{"formula": "TiNb2", "sg": "Cmcm", "case": "(001) surface, 11.9 Å film", "xc": "vdW-DF3-opt1", "remark": "doubtful: it includes the strain energy of another functional's geometry", "surface energy [J/m²]": 2.13}
{"formula": "Co₂AlSi₂", "sg": "P3̄m1", "xc": "r2SCAN+SOC", "DOS within ~0.4 eV of EF [states/eV per atom]": 0.325}
{"formula": "Ta5Al", "sg": "P2/m", "xc": "DFT-r2SCAN", "calculated Eg [eV]": 0.00}
{"formula": "RhCuSe₄", "sg": "P2/m", "xc": "PET-OMat-S (machine-learned potential)", "lowest optical phonon frequency at Γ (imaginary shown as negative) [cm⁻¹]": 63.99}
{"formula": "NbMoCo₄", "sg": "P3̄m1", "xc": "DFT-HSE06", "calculated Eg [eV]": 0.00}
{"formula": "YbBr2", "sg": "Pnnm", "case": "(010) surface, 13.5 Å film", "xc": "DFT-PBEsol", "remark": "4f levels left out", "ionization potential [eV]": 7.38}
{"formula": "B2 CoAl", "sg": "Pm-3m", "case": "Li substituting for Co, 1 in 16", "xc": "BEEF-vdW", "DOS within ~0.4 eV of EF [states/eV per atom]": 0.475}
{"formula": "SnS(100)", "sg": "I4/m", "case": "5.5 Å thick", "xc": "DFT-r2SCAN", "ionization potential [eV]": 5.08, "lab value": "SnS (Pnma): ionisation energy 4.71 eV (single crystal, (100) face, XPS valence band edge and secondary electron cutoff)"}
{"formula": "Nb₃Mo₃AgAl", "sg": "R3", "xc": "PET-MAD-S 1.6 (machine-learned potential)", "enthalpy of formation [eV per atom]": 0.01}
{"formula": "NaYTl₂Cl₆(101̄0)", "sg": "R3̄", "case": "8.7 Å thick", "xc": "TM", "remark": "doubtful: it includes the strain energy of another functional's geometry", "surface energy [J/m²]": 0.35}
{"formula": "Rh2CuAgAl8", "sg": "P-1", "case": "neutral O interstitial, 24-atom cell", "xc": "DFT-PBEsol", "DOS within ~0.4 eV of EF [states/eV per atom]": 0.261}
{"formula": "RhCo₂NiAl₄(101̄0)", "sg": "R3̄m", "case": "3.5 Å thick", "xc": "DFT (LDA)", "DOS within ~0.2 eV of EF [states/eV per atom]": 0.710, "spin polarisation of the electronic states near the Fermi level [%]": -6.16, "largest on-site spin moment [μ_B]": 0.157}
{"formula": "Au₂ZnAt₄", "sg": "P4̄2m", "case": "Hg_Zn defect, 1 in every 4 substituted", "xc": "TM", "remark": "doubtful: it includes the strain energy of another functional's geometry", "ΔE_sub [eV]": 0.49}
{"formula": "Mg₂Rh", "sg": "P6̄2m", "xc": "DFT-r2SCAN", "DOS within ~0.2 eV of EF [states/eV per atom]": 0.329}
{"formula": "MnIr3", "sg": "Pm-3m", "xc": "SevenNet-0 (machine-learned potential)", "average volume per atom [Å3/atom]": 13.9}
{"formula": "MoPd₃", "sg": "I4/mmm", "case": "v_Mo[0] defect, 36-atom supercell", "xc": "mBEEF", "DOS within ~0.4 eV of EF [states/eV per atom]": 0.724}